Computed values

Within SevenNet-0 (machine-learned potential), FeNi (space group R-3m) is found to have an atomic volume of 11.3 Å³/atom. When FeNi (P4/mmm) is measured, the volume is 11.49 Å³/atom (diffraction).